Bi2O(SO4)2 (P-1): theory against experiment

Volume: calculated: r2SCAN 13.7 Å³/atom | expt.: 13.49 Å³/atom (diffraction)